Within MACE-MPA-0 (machine-learned potential), Lu3NSi (space group #63) is found to have a Voigt–Reuss–Hill shear modulus of 68.15 GPa, an E_VRH of 170.2 GPa, a Poisson's ratio from the Hill-averaged bulk and shear moduli of 0.249, a v_L (polycrystal) of 4.527 km/s, a shear sound speed (polycrystalline) of 2.617 km/s and a Debye temperature (elastic) of 324.6 K.
O5Sr2Y2 (space group #123) was studied in CHGNet 0.3.0 (machine-learned potential), where its Voigt–Reuss–Hill shear modulus equals 36.77 GPa, its E_VRH equals 98.30 GPa, its C11 equals 181.7 GPa, its C12 equals 111.7 GPa, its C13 equals 58.58 GPa and its C33 equals 122.7 GPa.
Within PET-OMat-S (machine-learned potential), NiRuZr4 (space group #123) is found to have a Voigt–Reuss–Hill shear modulus of 47.49 GPa, an E_VRH of 126.3 GPa, a C11 of 224.3 GPa, a C12 of 79.23 GPa, a C13 of 85.01 GPa and a C33 of 171.3 GPa.
Within MACE-MPA-0 (machine-learned potential), CdNZnZr4 (space group #2) is found to have a Voigt–Reuss–Hill shear modulus of 48.72 GPa, an E_VRH of 127.8 GPa, a Poisson's ratio from the Hill-averaged bulk and shear moduli of 0.311, a v_L (polycrystal) of 5.001 km/s, a shear sound speed (polycrystalline) of 2.618 km/s and a Debye temperature (elastic) of 329.2 K.
PbTa2O6 (space group P-31m) was studied in MACE-MPA-0 (machine-learned potential), where its Voigt–Reuss–Hill shear modulus equals 44.78 GPa, its E_VRH equals 117.7 GPa, its C11 equals 222.8 GPa, its C12 equals 118.8 GPa, its C13 equals 55.08 GPa and its C33 equals 121.1 GPa.
NbRhPtPd (space group P4mm) was studied in PET-OMat-S (machine-learned potential), where its Voigt–Reuss–Hill shear modulus equals 75.19 GPa, its E_VRH equals 200.1 GPa, its C11 equals 330.3 GPa, its C12 equals 105.0 GPa, its C13 equals 153.7 GPa and its C33 equals 287.8 GPa.
ordered Hf0.5Ti0.5SSe (space group #8) was studied in r2SCAN+rVV10, where its Voigt–Reuss–Hill shear modulus equals 25.68 GPa, its E_VRH equals 62.79 GPa and its Poisson's ratio from the Hill-averaged bulk and shear moduli equals 0.223.
CsYCdCl6 (space group P312) was studied in PET-OMAD-S (machine-learned potential), where its Voigt–Reuss–Hill shear modulus equals 4.83 GPa, its E_VRH equals 12.94 GPa, its C11 equals 27.68 GPa, its C12 equals 14.42 GPa, its C13 equals 10.99 GPa and its C33 equals 11.32 GPa.
CoPbSc2 (space group #123) was studied in MACE-MPA-0 (machine-learned potential), where its Voigt–Reuss–Hill shear modulus equals 30.78 GPa, its E_VRH equals 81.08 GPa, its C11 equals 147.5 GPa, its C12 equals 26.97 GPa, its C13 equals 53.62 GPa and its C33 equals 103.2 GPa.
Ag2HfRb2Se4 (space group #21) (at the lattice parameters of Rb2Ag2HfS4) was studied in r²SCAN, where its Voigt–Reuss–Hill shear modulus equals 16.25 GPa, its E_VRH equals 42.64 GPa, its Poisson's ratio from the Hill-averaged bulk and shear moduli equals 0.312, its v_L (polycrystal) equals 3.177 km/s and its shear sound speed (polycrystalline) equals 1.662 km/s.
Within r²SCAN, NbP (niobium phosphide) (space group #109) is found to have a Voigt–Reuss–Hill shear modulus of 114.0 GPa, an E_VRH of 286.2 GPa, a C11 of 343.3 GPa, a C12 of 152.3 GPa, a C13 of 125.8 GPa and a C33 of 277.8 GPa. In experiments on it, the C11 is 350 GPa (tetragonal non-centrosymmetric, single crystal, 77 K, ultrasound pulse-echo) and the C33 is 280 GPa (tetragonal, 1.8 K, ultrasound pulse-echo with density).
Mg2SnCdS4 (space group C2/m) was studied in PET-MAD-S 1.6 (machine-learned potential), where its Voigt–Reuss–Hill shear modulus equals 40.51 GPa, its E_VRH equals 101.9 GPa, its Poisson's ratio from the Hill-averaged bulk and shear moduli equals 0.257, its v_L (polycrystal) equals 5.417 km/s, its shear sound speed (polycrystalline) equals 3.098 km/s and its Debye temperature (elastic) equals 377.1 K.
NiPd9Sn2 (space group #123) was studied in PET-OMat-S (machine-learned potential), where its Voigt–Reuss–Hill shear modulus equals 45.85 GPa, its E_VRH equals 124.9 GPa, its C11 equals 188.6 GPa, its C12 equals 129.4 GPa, its C13 equals 134.5 GPa and its C33 equals 186.1 GPa.
NaSn2Te3 (space group Immm) was studied in PET-OMat-S (machine-learned potential), where its Voigt–Reuss–Hill shear modulus equals 15.16 GPa, its E_VRH equals 39.23 GPa, its Poisson's ratio from the Hill-averaged bulk and shear moduli equals 0.294, its v_L (polycrystal) equals 3.050 km/s, its shear sound speed (polycrystalline) equals 1.647 km/s and its Debye temperature (elastic) equals 172.6 K.
Within EAM (force field), FeNi6Pd (space group #187) is found to have a Voigt–Reuss–Hill shear modulus of 59.47 GPa, an E_VRH of 157.6 GPa, a C11 of 258.6 GPa, a C12 of 136.2 GPa, a C13 of 79.29 GPa and a C33 of 251.9 GPa.
Ta2Re (space group I4/mmm) was studied in SevenNet-0 (machine-learned potential), where its Voigt–Reuss–Hill shear modulus equals 34.29 GPa, its E_VRH equals 97.86 GPa, its C11 equals 270.3 GPa, its C12 equals 231.2 GPa, its C13 equals 207.3 GPa and its C33 equals 222.8 GPa.